Computed values

[HSE] AlIn₆Sb₇ (space group #44), neutral vacancy on the In sublattice (V(In)) (site 3 of 3), 28-atom simulation cell, with respect to the elemental phases (remark: doubtful: it includes the strain energy of another functional's geometry): energy of formation = 3.2 eV
[HSE] stannite copper cadmium germanium sulfide: calculated maximum bandgap in the neighbourhood of the Fermi energy = 1.639 eV, calculated HOMO-LUMO energy gap ΔE_HL = 1.639 eV; vs experiment: Cu2CdGeS4 (orthorhombic wurtzite-like, Pmn21): band gap 2.05 eV (quoted from earlier experiment)
[GGA-PBEsol] Mg2C3 (space group Pnnm), Br substituting for Mg, 1 in 16 (remark: doubtful: the moment doesn't fit the electron count, so bands are partly filled on this k-mesh): M_tot per cell = 0.778 Bohr magnetons, maximum site-projected spin moment = 0.053 Bohr magnetons
[HSE] Ti3AuC (space group Cmcm), Si substituting for C, 1 in 6: substitutional energy = 3.1 eV
[r²SCAN] MgAu6 (space group P4/mmm), Li substituting for Au (8-fold site), 1 in 24: DOS near E_F (about ±0.4 eV) = 0.264 states/eV per atom
[GGA-PBEsol] Al₅InAs₆ (space group #5), (100) face, 18.3-Å-thick slab: EA = 4.4 eV
[r²SCAN] Pt₃SrP (space group #12), K replacing Sr (K(Sr)), site fraction 1/6 (remark: doubtful: the cells may differ in a second way, such as a distortion that only some of them made, so their differences needn't come from the stated change): substitutional energy = 2.2 eV
[DFT-LDA] CuV₃ (space group #65), (010) face, 9.7-Å-thick slab: vacuum work function = 4.7 eV
[r²SCAN] Al₂Cu₂PtRhTi₂ (space group #115), neutral Al antisite on the Cu site (Al(Cu)) (site 2 of 2), 32-atom simulation cell, with respect to the elemental phases: energy of formation = -0.2 eV
[r²SCAN] Ga₄B₃P₇ (space group #8), neutral vacancy on the P sublattice (V(P)) (site 6 of 7), supercell size: 42 atoms: maximum atomic displacement in the host lattice = 0.392 angstrom
[DFT-LDA] NiRb₂S₂ (space group #71), (010) face, 10.7-Å-thick slab: vacuum work function = 3.5 eV
[HSE] Ruddlesden–Popper TiPrNaO₄, (100) face, 3.7-Å-thick slab: VBM depth below vacuum = 4.7 eV
[DFT-LDA] BaZn2Si2 (space group I4/mmm), (100) surface, 4.4 Å film (remark: doubtful: it includes the strain energy of another functional's geometry): surface energy σ = 1.0 J m-2
[GGA-PBEsol] SnIrRuMg (space group #216), neutral vacancy on the Ru sublattice (V(Ru)), supercell size: 32 atoms: DOS near E_F (about ±0.4 eV) = 0.529 states/eV per atom
[GGA-PBEsol] GaCd₂AgSe₄ (space group #121), (100) face, 15.0-Å-thick slab: VBM depth below vacuum = 5.9 eV
[HSE] Mg6CuZn (space group I4/mmm): DOS near E_F (about ±0.2 eV) = 0.323 states/eV per atom
[HSE] Bi₂Fe (space group #140), (101) face, 4.4-Å-thick slab: DOS near E_F (about ±0.2 eV) = 0.304 states/eV per atom, spin polarisation near the Fermi level = 25.26 %
[HSE] Mg4Cd4S2AsTe5 (space group P2), middle pair: calculated maximum bandgap in the neighbourhood of the Fermi energy = 1.097 eV, calculated HOMO-LUMO energy gap ΔE_HL = 0.569 eV, M_tot per cell = 1.999 Bohr magnetons, maximum site-projected spin moment = 0.325 Bohr magnetons
[GGA-PBEsol] Ga₅Co₆Ge (space group #65), neutral vacancy on the Ga sublattice (V(Ga)) (site 1 of 3), 36-atom simulation cell, with respect to the elemental phases: energy of formation = 1.5 eV
[DFT-LDA] Ni₂SeTe₂ (space group #2), (001) face, 5.0-Å-thick slab: vacuum work function = 4.9 eV
[GGA-PBEsol] Ta₂Ba₃O₇ (space group #139), Nb replacing Ta (Nb(Ta)), 25% Nb doping: DOS near E_F (about ±0.4 eV) = 0.245 states/eV per atom
[r²SCAN+rVV10] Rb₂TeBr₄I₂ (space group #87), (101) face, 12.7-Å-thick slab: EA = 4.0 eV
[DFT-LDA] In₆As₅P (space group #157) (remark: doubtful: it includes the strain energy of another functional's geometry): excess enthalpy over a mechanical mixture of P63mc InP and P63mc InAs = 1.318 meV atom⁻¹
[HSE] Mo₃Ge₂Si₄ (space group #139), (101) face, 9.6-Å-thick slab: calculated energy gap = 0.0 eV
[PET-OMat-S (machine-learned potential)] GaB₂P₂Sb (space group #156), Si replacing P (Si(P)) (next to 3 B and 1 Ga), site fraction 1/8: substitutional energy = 0.2 eV
[GGA-PBEsol] Cd2Zn2S3Te (space group Pm), neutral Cd vacancy (next to 4 S), 32-atom cell, from the pure elements: energy of formation = 3.2 eV
[MEAM (force field)] Al₅Pd₆ (space group #71), (001) face, 12.9-Å-thick slab: surface energy σ = 1.0 J m-2
[HSE] Al₃Cu₂CoZrHf₂ (space group #38), (010) face, 16.7-Å-thick slab: vacuum work function = 3.5 eV
[HSE] Ba2PbNb2O8 (space group R-3m): formation energy from the elements = -2.7 eV atom⁻¹
[r²SCAN+rVV10] AlFeNaH₆ (space group #149), neutral F interstitial defect (Fᵢ), supercell size: 72 atoms: M_tot per cell = 1 Bohr magnetons
[r²SCAN] GaCd₂AgS₂Se₂ (space group #6), Zn replacing Ga (Zn(Ga)), site fraction 1/4: cell length a = 6.846 angstrom, cell parameter along the b axis = 4.050 angstrom, cell length c = 7.281 angstrom, mean dopant-site bond length (CN = 4) = 2.475 angstrom, volume change per atom = -0.805 %
[HSE] Cd8SSe2Te5 (space group Pmm2), neutral Se-on-Te antisite (site 1 of 3), 32-atom cell: calculated maximum bandgap in the neighbourhood of the Fermi energy = 1.196 eV, calculated HOMO-LUMO energy gap ΔE_HL = 1.196 eV